DFT results

formula; symmetry; theory; volume [A^3/atom]; measured
beta-Cu4Ti; -; DFT-r2SCAN; 12.3; -
Bi8Se9; R-3m; r²SCAN+rVV10; 29.8; -
ZnBaGe; P63/mmc; DFT-r2SCAN; 27.6; volume 27.68 Å³/atom (diffraction)
Zn4Pd4La3; Immm; DFT-r2SCAN; 20.5; -
PdSn7W8O32; C2; DFT-r2SCAN; 13.7; -
Ba2SiTe2Se2; P21/m; r²SCAN+rVV10; 33.2; -
Sn2BaO5; Cmce; DFT-HSE06; 14.5; -
wurtzite-derived Mg2SbN3; -; HSEsol; 13.2; -
RuMnP; P-62m; DFT-r2SCAN; 13.4; -
PrIrI; P-3m1; r²SCAN+rVV10; 31.2; -
CuLa3Si2; Pnma; r²SCAN+rVV10; 26.0; -
Nd3GdAl4O12; Pm; DFT-r2SCAN; 10.5; -
Ni9U2Nd; R-3m; DFT-r2SCAN; 14.0; -
Fe7Co2; P-3m1; rev-vdW-DF2; 11.3; -
Pb24O23Te; Amm2; HSE06+D3; 20.4; -
SrNiGa3; I4mm; DFT-r2SCAN; 19.1; -
Hf5Zr3N2; Ibam; DFT-r2SCAN; 18.6; -
Ir2Ga5; C2/c; DFT-r2SCAN; 16.2; -
Sr2MgAs2O8; P21/c; DFT-r2SCAN; 14.4; -
YSc3O6; Ia-3; DFT-PBEsol; 12.4; -
AgCd2GaS4; Pmn21; DFT-r2SCAN; 23.4; volume 23.30 Å³/atom (293 K, diffraction)
TiVB4; P6/mmm; DFT-r2SCAN; 8.1; -
ZnAg18N6Se5O18; P1; DFT-r2SCAN; 14.6; -
B2 ZnSm; -; DFT-r2SCAN; 23.7; volume 23.76 Å³/atom (diffraction)